Within r²SCAN, GaHf3N5 [Imm2] is found to have a cell volume per atom of 12.5 Å3/atom.
Bi2SnO4 [P-1] was studied in r2SCAN+rVV10, where its cell volume per atom equals 17.3 Å3/atom.
Fe2TiSi [Pnma] was studied in r²SCAN, where its cell volume per atom equals 13.2 Å3/atom.
Within r²SCAN, Sc4B3Bi [Cm] is found to have a cell volume per atom of 16.6 Å3/atom.
La2NbAg [R-3m] was studied in r²SCAN, where its cell volume per atom equals 26.0 Å3/atom.
Within r2SCAN+rVV10, CuInO(AsO4) [P21/c] is found to have a cell volume per atom of 12.0 Å3/atom.
Within r2SCAN+U, Cr5Nb2W2O18 [P-42_1m] is found to have a cell volume per atom of 10.7 Å3/atom.
Sn2(PO4)F [P2_1/c] was studied in r2SCAN+rVV10, where its cell volume per atom equals 15.8 Å3/atom.
BaY2SnSe6 [P2_1/m] was studied in r²SCAN, where its cell volume per atom equals 28.1 Å3/atom.
Na2NiO2 [I4/mmm] was studied in r2SCAN+U, where its cell volume per atom equals 13.9 Å3/atom. Experimentally, Na2NiO2 (Cmc21) has a volume of 11.84 Å³/atom (diffraction).
BaGe2 [P4_332] was studied in r²SCAN, where its cell volume per atom equals 27.9 Å3/atom. Experiment gives BaGe2 (I41/amd) a volume of 27.93 Å³/atom (diffraction).
Within r²SCAN, NaCaNi2Ti8N12 [C2/m] is found to have a cell volume per atom of 10.7 Å3/atom.
Pr2Cd6O8(O2) [C2/m] was studied in r²SCAN, where its cell volume per atom equals 15.3 Å3/atom.
BaAu2SiS4 [C222_1] was studied in r²SCAN, where its cell volume per atom equals 24.4 Å3/atom.
Ti3NbP5 [P2_1/m] was studied in r2SCAN+rVV10, where its cell volume per atom equals 15.6 Å3/atom.
Nb2MoO6 [P-1] was studied in r²SCAN, where its cell volume per atom equals 10.9 Å3/atom.